Computed values

With LDA, we obtain for AgAl3 [C2/m] (+1.6% biaxial strain parallel to (001)) (remark: doubtful: the k-mesh, or the interpolation on it, may be too coarse) a density of states within about 0.2 eV of the Fermi energy of 0.313 states/eV per atom.

With PBEsol, we obtain for Si5C4Ge [Cm] (+1.6% biaxial strain parallel to (001)) a density of states within about 0.2 eV of the Fermi energy of 0.096 states/eV per atom and an average in-plane stress (σxx + σyy)/2 (tensile > 0) of 5.175 GPa.

With PBE+D3(BJ), we obtain for VSn2S6 [P-3m1] (under uniaxial strain of -3% in the [11-20] direction) a density of states within about 0.2 eV of the Fermi energy of 0.235 states/eV per atom, a DOS spin polarization near EF of 88.65 %, a maximum atom-resolved spin moment of 1.137 Bohr magnetons, an E(ε) − E(0) of 7.069 meV/atom and a uniaxial stress σ (positive in tension) of -3.820 GPa.

Calculations on Ir2Pd2GeSi3 [Pm] with LAK yield a density of states within about 0.2 eV of the Fermi energy of 0.201 states/eV per atom.

Calculations on B2 LaMg with RPBE yield a density of states within about 0.2 eV of the Fermi energy of 1.060 states/eV per atom and an average Fermi velocity of 3.451 10⁵ m/s.

Calculations on HfIrSi [P-62m] with PBEsol yield a density of states within about 0.2 eV of the Fermi energy of 0.465 states/eV per atom, a VRH shear modulus G of 118.8 GPa, a Young's modulus (Voigt–Reuss–Hill average) of 304.6 GPa, a single-crystal elastic constant C11 of 409.7 GPa, a single-crystal elastic constant C12 of 153.4 GPa and a single-crystal elastic constant C13 of 152.6 GPa.

With PBE, we obtain for Ca2ZnGe3H2 [Pm] (-0.8% biaxial strain parallel to (100)) a density of states within about 0.2 eV of the Fermi energy of 0.030 states/eV per atom, an E(ε) − E(0) of 1.235 meV/atom and an average in-plane stress (σxx + σyy)/2 (tensile > 0) of -1.195 GPa.

Calculations on TaWCN [R3m] with PBE yield a density of states within about 0.2 eV of the Fermi energy of 0.314 states/eV per atom and an average Fermi velocity of 6.772 10⁵ m/s.

Calculations on FeSb [P63/mmc] with LDA yield a density of states within about 0.2 eV of the Fermi energy of 1.053 states/eV per atom, an average Fermi velocity of 2.759 10⁵ m/s, a DOS spin polarization near EF of -46.62 % and a maximum atom-resolved spin moment of 1.401 Bohr magnetons.

Calculations on CoPt2NiGe4 [Pm] with r2SCAN yield a density of states within about 0.2 eV of the Fermi energy of 0.355 states/eV per atom.

With PBEsol, we obtain for Hf4TiC2N3 [R3m] (under uniaxial strain of -1.5% in the [0001] direction) a density of states within about 0.2 eV of the Fermi energy of 0.246 states/eV per atom, an E(ε) − E(0) of 3.431 meV/atom and a uniaxial stress σ (positive in tension) of -6.452 GPa.

With PBE, we obtain for Y2MoN2O2 [P-6m2] (pressurized to 2.5 GPa) a density of states within about 0.2 eV of the Fermi energy of 0.233 states/eV per atom and a maximum atom-resolved spin moment of 0.770 Bohr magnetons.

With LDA, we obtain for NbWSe4 [P-6m2] (+2.4% biaxial strain parallel to (0001)) a density of states within about 0.2 eV of the Fermi energy of 0.482 states/eV per atom.

With LAK, we obtain for GdN [Fm-3m] (-4.5% biaxial strain in the (001) plane) a density of states within about 0.2 eV of the Fermi energy of 0.038 states/eV per atom, a DOS spin polarization near EF of 98.39 % and a maximum atom-resolved spin moment of 6.747 Bohr magnetons. In experiments on GdN (Fm-3m), the ordered moment is 7 μB (film, 79.4 nm, for Gd, SQUID saturation magnetisation).

Calculations on Al3Cu2 [P-3m1] with PBEsol yield a density of states within about 0.2 eV of the Fermi energy of 0.267 states/eV per atom.

Calculations on 2H-Ag with LDA yield a density of states within about 0.2 eV of the Fermi energy of 0.294 states/eV per atom and an average Fermi velocity of 12.94 10⁵ m/s.